DFT results

[DFT-r2SCAN] cubic Na4CaC3N6 (space group Im-3m, #229): volume = 13.3 Å3/atom
[DFT-r2SCAN] orthorhombic MnCaGe (space group Pnma, #62): volume = 21.0 Å3/atom; vs experiment: MnCaGe (P4/nmm): volume 21.53 Å³/atom (diffraction)
[DFT-r2SCAN] Li3MgSbO5 (space group P-1): volume = 9.4 Å3/atom
[r2SCAN+rVV10] Na2ScIn3Te6 (space group R-3m): volume = 29.3 Å3/atom
[DFT-r2SCAN] NiIrSi (space group Pnma): volume = 12.1 Å3/atom
[DFT-r2SCAN] tetragonal BeCuSe2 (space group P-4m2, #115): volume = 18.6 Å3/atom
[DFT-r2SCAN] triclinic HgGeF6 (space group P-1, #2): volume = 12.1 Å3/atom
[r2SCAN+rVV10] Hg2BiI (space group I-42d): volume = 40.0 Å3/atom
[r2SCAN+rVV10] rhombohedral SnInNaP2 (space group R3m, #160): volume = 25.0 Å3/atom
[r2SCAN+rVV10] triclinic Ti2O6Te (space group P1, #1): volume = 12.7 Å3/atom
[r2SCAN+rVV10] trigonal ScMg2S3 (space group P-3m1, #164): volume = 17.5 Å3/atom
[DFT-r2SCAN] rhombohedral TmB2C (space group R-3m, #166): volume = 10.9 Å3/atom